Computed values

optB88-vdW gives bcc indium an average volume per atom of 28.3 Å³/atom. Experimentally, In (I4/mmm) has a volume of 26.02 Å³/atom (diffraction).